Computed values

chalcopyrite-type LiPN2 by DFT (r2SCAN) => cell volume per atom 9 Å^3/atom; vs measured: volume = 9.31 Å³/atom (diffraction)
Pd2CuIn (P-6m2) by DFT (r2SCAN) => density of states within about 0.2 eV of the Fermi energy 0.374 states/eV per atom, average Fermi velocity 6.968 10⁵ m/s, free-carrier plasma energy averaged over all directions 5.741 eV, in-plane Drude plasma frequency 5.678 eV, Drude plasma energy ħω_p along the c axis 5.867 eV, orientationally averaged ρλ figure of merit 11.42 10⁻¹⁶ Ω m²
tungsten (#229), -2% biaxial strain in the (111) plane by DFT (r2SCAN) => cell volume per atom 16 Å^3/atom; vs measured: unstrained W (Im-3m): volume = 15.85 Å³/atom (298 K, diffraction)
zincblende zinc selenide (#216), +1.5% biaxial strain in the (001) plane by Stillinger-Weber (force field) => cell volume per atom 23 Å^3/atom; vs measured: unstrained ZnSe (F-43m): volume = 22.55 Å³/atom (diffraction)
rutile germanium dioxide, at 6 GPa by DFT-PBE => computed E_gap 1.4 eV; vs measured: GeO2 (rutile, P42/mnm) at ambient pressure: band gap = 4.68 eV
elpasolite YNaCs2Br6 (#225) by DFT-PBE (remark: doubtful) => electron effective mass m* 1.34 m₀
B2NP (#156) by GFN1-xTB (tight binding) => shear sound speed (polycrystalline) 7.519 km/s, θD from the mean sound velocity 1188 K
zinc-blende HgSe (F-43m) by DFT (r2SCAN) => cell volume per atom 30 Å^3/atom; vs measured: volume = 28.07 Å³/atom (diffraction)
LuScP2O8 (I-4m2) by AM05 => electron effective mass m* 2.80 m₀
ordered ZnS0.5Te0.5 (#156) by DFT-PBEsol => elastic stiffness coefficient c33 121.8 GPa, elastic stiffness coefficient c44 21.74 GPa, Poisson's ratio from the Hill-averaged bulk and shear moduli 0.305, speed of sound (longitudinal, polycrystalline) 4.320 km/s, shear sound speed (polycrystalline) 2.288 km/s, θD from the mean sound velocity 266.0 K
Ti2CN (#160), on the lattice of Hf2CN by BLYP => computed E_gap 0.0 eV
Zn4SeTe3 (P-4m2) by PET-OMAD-S (machine-learned potential) => elastic stiffness coefficient c44 32.06 GPa, Poisson's ratio from the Hill-averaged bulk and shear moduli 0.298, speed of sound (longitudinal, polycrystalline) 3.820 km/s, shear sound speed (polycrystalline) 2.047 km/s, θD from the mean sound velocity 228.2 K
K4HBr3 (#221) by DFT-PBE => θD from the mean sound velocity 182.7 K
AlBPSb (#156), at 9 GPa by PET-MAD-S 1.6 (machine-learned potential) => average κL at room temperature 93.26 W/mK, lattice thermal conductivity perpendicular to the c axis at room temperature 108.0 W/mK, phonon thermal conductivity along the c-axis at room temperature 63.87 W/mK, isotopically pure lattice thermal conductivity κ_pure at room temperature, averaged over x, y and z 97.33 W/mK
Cu3Au-type Ir3Zr, +1.5% biaxial strain in the (001) plane by DFT (LDA) => density of states within about 0.2 eV of the Fermi energy 0.667 states/eV per atom, average Fermi velocity 5.379 10⁵ m/s, E_strained − E_unstrained 8.919 meV/atom, ⟨σ∥⟩ (tension positive) 6.336 GPa
ceria (CeO2) (#225), +2% uniaxial strain along [111] by SevenNet-0 (machine-learned potential) => E_strained − E_unstrained 2.000 meV/atom, axial stress under uniaxial loading (tensile positive) 2.358 GPa